Calculated properties

| Crystal | Space group | Method | Result | measured |
|---|---|---|---|---|
| GaSr2SbO6 | #12 | r2SCAN+rVV10 | ΔHf -2.5 eV atom⁻¹ | - |
| (102) CuVTi surface | #129 | r2SCAN meta-GGA | electron work function 3.9 eV | - |
| Ca2SnO4 | Pbam | DFT (PBEsol) | bulk modulus 127 GPa | bulk modulus 125 GPa (orthorhombic Pb2PtO4-type, 300 K, high-pressure synchrotron powder XRD) |
| Ca2Fe2Ni15 | R-3m | r2SCAN meta-GGA | density 7.50 g/cm^3; signed distance to the hull of all other phases (positive above) 38 meV atom⁻¹; E_coh 4.45 eV atom⁻¹; DOS(EF) 0.86 per eV per atom | - |
| As4S5 | P21/m | HSE06 hybrid DFT | theoretical direct band gap 2.79 eV | - |
| BiGa2P | #122 | r2SCAN+rVV10 | degree of elongation of the equilibrium particle shape 1.04; flatness of the Wulff polyhedron 1; percentage of total facet area from the dominant form in the equilibrium morphology 51 %; weighted surface energy γ̄ (Wulff shape) 0.721 J m⁻²; formation energy of a 5 nm nanoparticle -0.057 eV atom⁻¹; Wulff shape sphericity Ψ 0.95 | - |
| AlGa7Si8O28 | #1 | r2SCAN meta-GGA | total magnetic moment per atom 0.0 Bohr magnetons per atom | - |
| half-Heusler LiMgSb | F-43m | DD-r2SCANH with spin-orbit coupling | theoretical band-gap energy 1.8 eV | - |